First-principles data

Na6Ni3Si34 in R-3m, spin-restricted by HSE06 hybrid DFT => volume 18.5 Å³ per atom
CdP2 in I4122 by r²SCANh => theoretical least direct gap 2.24 eV, density 4.32 g/cm³, energy above competing phases 22 meV/atom; vs lab value: CdP2 (P43212): band gap = 2.02 eV (single crystal, 293 K); CdP2 (tetragonal): density = 4.19 g/cm³
Mo2B in Cmcm, spin-orbit: if heavy by linear response in r²SCAN => electron-phonon coupling λ 0.39
BaNiO2 in Cmcm by r²SCAN+U+rVV10 => density 6.13 g/cm³, energy above competing phases 32 meV/atom
PKU-5 (Al4B6O15), temperature: 300 by r2SCAN meta-GGA => lattice thermal conductivity along c at 300 K by the Boltzmann equation in r2SCAN 23.32 W/(m K), ratio of the lattice thermal conductivity to the linear expansion at 300 K in r2SCAN 3.60 MW/m
Gd2S3-type Y2O3 by r2SCAN meta-GGA => shear modulus 74 GPa, Young's modulus 193 GPa; vs lab value: Y2O3 (Ia-3): shear modulus = 67 GPa; Y2O3 (cubic, Ia-3): Young's modulus = 173 GPa
NaPtIr2O6 in Cmmm by DFT (PBEsol) => magnetic moment 0.00 μB per atom
LiRhGeO4 in Imma by r2SCAN meta-GGA => volume 10.4 Å³ per atom